Calculated properties

## hexagonal GaN (space group P6_3/mmc, no. 194)
LAK results
average volume per atom: 9.8 Å^3/atom
experimental value: GaN (P63mc): volume = 11.52 Å³/atom (diffraction)

## CsCl-type LiAg (space group Pm-3m)
DFT-r2SCAN results
average volume per atom: 15.4 Å^3/atom
experimental value: volume = 15.90 Å³/atom (diffraction)